Calculated properties

crystal & space group & system & theory & remark & result & lab value \\
\hline
MoSeTe & P$\bar{3}$m1, #164 & - & GW (G0W0 from PBE) & doubtful & theoretical E$_{g}$^dir 1.581 eV & - \\
SnO$_{2}$ & Pbcn, #60 & constrained to the TiO$_{2}$ lattice & LDA & - & theoretical E$_{g}$^dir 2.485 eV & SnO2 (Pbcn): band gap = 3.74 eV (film, optical transmission) \\
PbSiGe$_{2}$ & P3m1, #156 & applied [11$\bar{2}$0]–[1$\bar{1}$00] shear of +2.4% & r²SCAN+rVV10 & doubtful: it includes the strain energy of another functional's geometry & strain energy E$_{s}$ 1.616 meV per atom & - \\
ordered Ba$_{0.5}$Sr$_{0.5}$HfO$_{3}$ & P4/mmm, #123 & - & LAK & - & theoretical E$_{g}$^dir 4.727 eV & - \\
ZrN & P63/mmc & -1% uniaxial strain along [0001] & PBEsol & - & frequency of the lowest Γ-point optical mode (negative values denote imaginary frequencies) 183.2 cm^-1 & - \\
L12 Fe3Pt & Pm-3m & - & LDA & - & electron spin polarization in an energy window around E$_{F}$ -48.17 %; largest atomic spin magnetic moment 2.676 μB & ordered moment = 2.7 μB (for Fe) \\
ordered Mg$_{2}$Cd$_{0.5}$Hg$_{0.5}$As$_{2}$ & Pm, #6 & - & MACE-MPA-0 (machine-learned potential) & - & modulus of rigidity (Hill average) 12.67 GPa; E$_{VRH}$ 35.00 GPa; polycrystalline Poisson's ratio ν (Hill average) 0.381; longitudinal sound speed in the polycrystalline material 3.537 km s⁻¹; polycrystalline transverse sound velocity 1.553 km s⁻¹; Debye characteristic temperature from elastic data 185.1 K & - \\
GeSi$_{11}$ & R3, #146 & - & r2SCAN & - & bulk modulus B$_{0}$ 95 GPa & - \\
ordered InAl$_{0.5}$Ga$_{0.5}$O$_{3}$ & R3, #146 & applied [1$\bar{1}$00]–[0001] shear of +1.5% & PBEsol & - & electron effective mass m* 0.23 m₀ & - \\
WSSe & P$\bar{6}$m2, #187 & -3% (0001) biaxial strain & vdW-DF-cx & - & electron effective mass m* 0.40 m₀ & - \\
CdPbTe$_{2}$ & R$\bar{3}$m, #166 & +2.4% [0001] uniaxial strain & r2SCAN & - & strain energy E$_{s}$ 2.615 meV per atom; uniaxial stress σ (positive in tension) 1.135 GPa & - \\
ordered In$_{0.5}$Ga$_{0.5}$ClBr & C2/m, #12 & +2% (100) biaxial strain & rev-vdW-DF2 & - & strain energy E$_{s}$ 2.969 meV per atom; average in-plane stress (tensile positive) 0.953 GPa & - \\
zinc-blende GaP & - & - & HSE03 & - & theoretical E$_{g}$^dir 2.692 eV & smallest direct gap = 2.76 eV (300 K) \\
ordered Bi$_{2}$SbTe$_{2.5}$Se$_{0.5}$ & P3m1, #156 & +2% (0001) biaxial strain & PBE+D3(BJ) & - & a-axis lattice constant 4.434 Å; c lattice constant 22.96 Å; crystal density 7.630 g/cc; average nearest-neighbor distance ⟨d$_{NN}$⟩ 3.071 Å; shortest Bi–neighbor distance in the first coordination shell 3.011 Å; d$_{max}$ from Bi to its first coordination shell 3.264 Å & - \\
ZrHfLaNaO$_{6}$ & F$\bar{4}$3m, #216 & - & PBE & doubtful & harmonic mean of the directional hole effective masses 1.512 m₀ & - \\
Pd$_{3}$Co$_{3}$FeMn & P4mm, #99 & +1.6% (001) biaxial strain & PBE & - & V/N 13 Å^3/atom & - \\
cubic AlLaO$_{3}$ & Pm$\bar{3}$m, #221 & +1% (001) biaxial strain & HSE06@PBE & - & theoretical E$_{g}$^dir 5.201 eV & unstrained AlLaO3 (R-3c): band gap = 5.6 eV (single crystal, optical measurement) \\
Fe2CoPt & Pmm2 & +1.6% biaxial strain in the (001) plane & PBE & - & a-axis lattice constant 2.844 Å; unit-cell edge length b 5.794 Å; c lattice constant 9.382 Å; crystal density 11.79 g/cc; average nearest-neighbor distance ⟨d$_{NN}$⟩ 2.484 Å; shortest Co–neighbor distance in the first coordination shell 2.424 Å & - \\
Ba3HfSn2O9 & P4/mmm & -1% biaxial strain in the (001) plane & r2SCAN & - & V/N 14 Å^3/atom & - \\
SnPbTi$_{2}$O$_{6}$ & Pmm2, #25 & - & PBEsol & - & crystal density 4.455 g/cc; average nearest-neighbor distance ⟨d$_{NN}$⟩ 1.972 Å; a-axis lattice constant 3.061 Å; unit-cell edge length b 9.076 Å; c lattice constant 6.945 Å; ⟨d⟩ from the Ti site to its 6 NNs 2.092 Å & - \\
ordered Ge$_{1.5}$Si$_{1.5}$N$_{4}$ & P$\bar{6}$, #174 & -0.8% (0001) biaxial strain & PBEsol & doubtful & harmonic mean of the directional hole effective masses 9.033 m₀ & - \\
alpha-quartz SiO$_{2}$ & - & external pressure of 4 GPa & PBEsol & - & electron effective mass m* 0.48 m₀ & SiO2 (amorphous): electron mass = 0.5 m_e (film, tunnelling effective mass, thermally grown thin oxide, Fowler-Nordheim tunnelling) \\
Zn$_{2}$Cd$_{4}$SeS$_{5}$ & P3m1, #156 & - & PBE & - & harmonic mean of the directional hole effective masses 0.366 m₀ & - \\
Hf2Si2SeS & P4mm & - & rev-vdW-DF2 & - & frequency of the lowest Γ-point optical mode (negative values denote imaginary frequencies) 96.42 cm^-1 & - \\